Computed values

ordered Sc0.625In0.375N (Fmm2, orthorhombic), neutral N vacancy (site 2 of 4), 32 atoms per supercell / DFT-HSE06 / theoretical maximum bandgap in the neighbourhood of the Fermi energy: 1.878 eV / theoretical HOMO-LUMO gap: 0.000 eV
Sn2TiO4 (P4_2/mbc, tetragonal), Si dopant on an O site (next to 1 Sn and 2 Ti), 1 out of 16 / DFT-r2SCAN / theoretical maximum bandgap in the neighbourhood of the Fermi energy: 0.705 eV / theoretical HOMO-LUMO gap: 0.705 eV [experimental value: undoped Sn2TiO4 (P42/mbc): band gap = 1.5 eV (powder, surface photovoltage spectroscopy)]